Computed values

Crystal & Space group & System & Theory & Remark & Result & observed \\
\hline
Sr3CaS4 & Pm-3m & - & PET-MAD-S 1.6 (machine-learned potential) & - & mean lattice thermal conductivity at 300 K 9.296 W/(m K); mean lattice thermal conductivity at 300 K with a single isotope of each element 9.370 W/(m K) & - \\
alpha-GaN & - & -2% [0001] uniaxial strain & PET-OMat-S (machine-learned potential) & - & mean lattice thermal conductivity at 300 K 210.5 W/(m K); lattice thermal conductivity across the c axis at 300 K 209.9 W/(m K); lattice thermal conductivity along the c axis at 300 K 211.7 W/(m K); mean lattice thermal conductivity at 300 K with a single isotope of each element 281.8 W/(m K) & GaN (P63mc): thermal conductivity 2 W/(cm K) (single crystal, 1e+18 carriers per cm³, in the basal plane, 298 K, n-type, laser flash), thermal conductivity 2 W/(cm K) (single crystal, 1e+18 carriers per cm³, along c, 298 K, n-type, laser flash); unstrained GaN (wurtzite, P63mc): thermal conductivity 2.25 W/(cm K) (300 K) \\
niningerite (MgS) & - & at p = 5 GPa & PET-MAD-S 1.6 (machine-learned potential) & - & mean lattice thermal conductivity at 300 K 31.03 W/(m K); mean lattice thermal conductivity at 300 K with a single isotope of each element 33.56 W/(m K) & - \\
MgIn$_{2}$GeN$_{4}$ & I$\bar{4}$, #82 & - & PET-OMAD-S (machine-learned potential) & doubtful & mean lattice thermal conductivity at 300 K 37.69 W/(m K); lattice thermal conductivity across the c axis at 300 K 38.44 W/(m K); lattice thermal conductivity along the c axis at 300 K 36.18 W/(m K); mean lattice thermal conductivity at 300 K with a single isotope of each element 38.47 W/(m K) & - \\
delafossite CuAlO2 & R-3m & -2% biaxial strain in the (0001) plane & PET-OMat-S (machine-learned potential) & - & mean lattice thermal conductivity at 300 K 64.19 W/(m K); lattice thermal conductivity across the c axis at 300 K 59.03 W/(m K); lattice thermal conductivity along the c axis at 300 K 74.51 W/(m K); mean lattice thermal conductivity at 300 K with a single isotope of each element 65.06 W/(m K) & unstrained CuAlO2 (delafossite, R-3m): thermal conductivity 3.5 W/(m K) (298 K, bulk material), thermal conductivity 3.5 W/(m K) (298 K) \\
InGaAlP$_{3}$ & P3m1, #156 & - & PET-OMAD-S+D3(BJ) (machine-learned potential) & doubtful & mean lattice thermal conductivity at 300 K 29.97 W/(m K); lattice thermal conductivity across the c axis at 300 K 34.20 W/(m K); lattice thermal conductivity along the c axis at 300 K 21.51 W/(m K); mean lattice thermal conductivity at 300 K with a single isotope of each element 30.45 W/(m K) & - \\
NaNbS2 & P63/mmc & -1% uniaxial strain along [0001] & PET-OMat-S+D3(BJ) (machine-learned potential) & - & mean lattice thermal conductivity at 300 K 14.16 W/(m K); lattice thermal conductivity across the c axis at 300 K 17.63 W/(m K); lattice thermal conductivity along the c axis at 300 K 7.236 W/(m K); mean lattice thermal conductivity at 300 K with a single isotope of each element 14.24 W/(m K) & - \\
CaF2 & Fm-3m & - & PET-OMat-S (machine-learned potential) & - & mean lattice thermal conductivity at 300 K 6.832 W/(m K); mean lattice thermal conductivity at 300 K with a single isotope of each element 6.857 W/(m K) & thermal conductivity 10 W/(m K) (295 K) \\
In$_{2}$AlAs$_{3}$ & I$\bar{4}$m2, #119 & - & PET-OMAD-S (machine-learned potential) & - & mean lattice thermal conductivity at 300 K 12.54 W/(m K); lattice thermal conductivity across the c axis at 300 K 13.94 W/(m K); mean lattice thermal conductivity at 300 K with a single isotope of each element 12.56 W/(m K) & - \\
LiF & Fm$\bar{3}$m, #225 & at p = 1.5 GPa & PET-MAD-S 1.6 (machine-learned potential) & - & mean lattice thermal conductivity at 300 K 17.09 W/(m K); mean lattice thermal conductivity at 300 K with a single isotope of each element 17.22 W/(m K) & LiF (Fm-3m) at ambient pressure: thermal conductivity 11.3 W/(m K) (300 K) \\
marcasite-type RuAs$_{2}$ & Pnnm, #58 & ε$_{biax}$ = -0.75% in the (100) plane & PET-OMat-S (machine-learned potential) & - & mean lattice thermal conductivity at 300 K 28.73 W/(m K); mean lattice thermal conductivity at 300 K with a single isotope of each element 30.47 W/(m K) & unstrained RuAs2 (Pnnm): thermal conductivity 16 W/(m K) (polycrystal, 295 K, laser flash) \\
InBN$_{2}$ & P$\bar{4}$m2, #115 & - & PET-OMat-S (machine-learned potential) & doubtful & mean lattice thermal conductivity at 300 K 22.68 W/(m K); lattice thermal conductivity across the c axis at 300 K 23.96 W/(m K); lattice thermal conductivity along the c axis at 300 K 20.14 W/(m K); mean lattice thermal conductivity at 300 K with a single isotope of each element 22.81 W/(m K) & - \\
rock-salt CaSe & - & ε$_{biax}$ = -3% in the (001) plane & PET-MAD-S 1.6 (machine-learned potential) & - & mean lattice thermal conductivity at 300 K 18.54 W/(m K); lattice thermal conductivity across the c axis at 300 K 21.31 W/(m K); lattice thermal conductivity along the c axis at 300 K 13.02 W/(m K); mean lattice thermal conductivity at 300 K with a single isotope of each element 19.93 W/(m K) & - \\
cubic GaP & - & at p = 2 GPa & PET-OMat-S (machine-learned potential) & - & mean lattice thermal conductivity at 300 K 110.5 W/(m K); mean lattice thermal conductivity at 300 K with a single isotope of each element 124.2 W/(m K) & GaP (F-43m) at ambient pressure: thermal conductivity 75.2 W/(m K) (300 K) \\
NaTlO$_{2}$ & R$\bar{3}$m, #166 & - & PET-MAD-S 1.6 (machine-learned potential) & - & mean lattice thermal conductivity at 300 K 5.652 W/(m K); lattice thermal conductivity across the c axis at 300 K 6.446 W/(m K); lattice thermal conductivity along the c axis at 300 K 4.065 W/(m K); mean lattice thermal conductivity at 300 K with a single isotope of each element 5.659 W/(m K) & - \\
cubic BN & - & - & PBEsol & - & mean lattice thermal conductivity at 300 K 876.5 W/(m K); mean lattice thermal conductivity at 300 K with a single isotope of each element 1842 W/(m K) & thermal conductivity 749 W/(m K) (cubic, 300 K) \\
MgHgS$_{2}$ & P$\bar{4}$m2, #115 & ε$_{biax}$ = +1% in the (001) plane & PET-OMat-S (machine-learned potential) & - & mean lattice thermal conductivity at 300 K 2.543 W/(m K); lattice thermal conductivity across the c axis at 300 K 3.154 W/(m K); lattice thermal conductivity along the c axis at 300 K 1.320 W/(m K); mean lattice thermal conductivity at 300 K with a single isotope of each element 2.580 W/(m K) & - \\
YBi$_{2}$O$_{4}$I & P4/mmm, #123 & - & PET-OMat-S (machine-learned potential) & - & mean lattice thermal conductivity at 300 K 4.515 W/(m K); lattice thermal conductivity across the c axis at 300 K 6.286 W/(m K); lattice thermal conductivity along the c axis at 300 K 0.972 W/(m K); mean lattice thermal conductivity at 300 K with a single isotope of each element 4.515 W/(m K) & - \\
alpha-quartz SiO2 & P3121 & -1.5% biaxial strain in the (0001) plane & PET-MAD-S 1.6 (machine-learned potential) & - & mean lattice thermal conductivity at 300 K 7.762 W/(m K); lattice thermal conductivity across the c axis at 300 K 5.599 W/(m K); lattice thermal conductivity along the c axis at 300 K 12.09 W/(m K); mean lattice thermal conductivity at 300 K with a single isotope of each element 7.781 W/(m K) & unstrained SiO2 (quartz, P3121): thermal conductivity 7.6 W/(m K) (293 K), thermal conductivity 11.1 W/(m K) (single crystal, along c, 311 K, natural mineral); unstrained SiO2 (α-quartz, P3121): thermal conductivity 6.8 W/(m K) (single crystal, in the basal plane, 273 K) \\
wurtzite AlN & P63mc & -2% biaxial strain in the (0001) plane & PET-MAD-S 1.6+D3(BJ) (machine-learned potential) & - & mean lattice thermal conductivity at 300 K 357.1 W/(m K); lattice thermal conductivity across the c axis at 300 K 360.1 W/(m K); lattice thermal conductivity along the c axis at 300 K 351.0 W/(m K); mean lattice thermal conductivity at 300 K with a single isotope of each element 357.6 W/(m K) & unstrained AlN (P63mc): thermal conductivity 285 W/(m K) (300 K), thermal conductivity 180 W/(m K) (ceramic, sintered); unstrained AlN (wurtzite, P63mc): thermal conductivity 180 W/(m K) (ceramic) \\
antifluorite Li$_{2}$Se & - & -2% [111] uniaxial strain & PET-MAD-S 1.6 (machine-learned potential) & - & mean lattice thermal conductivity at 300 K 12.28 W/(m K); lattice thermal conductivity across the c axis at 300 K 12.12 W/(m K); lattice thermal conductivity along the c axis at 300 K 12.61 W/(m K); mean lattice thermal conductivity at 300 K with a single isotope of each element 13.48 W/(m K) & - \\
rhombohedral YOF & R$\bar{3}$m, #166 & - & PET-MAD-S 1.6 (machine-learned potential) & - & mean lattice thermal conductivity at 300 K 6.657 W/(m K); lattice thermal conductivity across the c axis at 300 K 7.479 W/(m K); lattice thermal conductivity along the c axis at 300 K 5.012 W/(m K); mean lattice thermal conductivity at 300 K with a single isotope of each element 6.657 W/(m K) & - \\
ZB GaAs & - & - & PBEsol & - & mean lattice thermal conductivity at 300 K 35.71 W/(m K); mean lattice thermal conductivity at 300 K with a single isotope of each element 36.46 W/(m K) & thermal conductivity 46 W/(m K) (typical value) \\
fluorite-type SrCl$_{2}$ & - & at p = 3 GPa & PET-OMat-S (machine-learned potential) & - & mean lattice thermal conductivity at 300 K 3.954 W/(m K); mean lattice thermal conductivity at 300 K with a single isotope of each element 3.993 W/(m K) & SrCl2 (Fm-3m) at ambient pressure: thermal conductivity 2.3 W/(m K) (300 K) \\